Simulation summary

Task: estimate the r2SCAN result for pyrite platinum dinitride.
Answer: bulk modulus 321 GPa
Experimentally, PtN2 (Pa-3) has a bulk modulus of 354 GPa (X-ray equation of state).

Q: What does r2SCAN give for OsGe2 [C2/m]?
A: The bulk modulus is 181 GPa.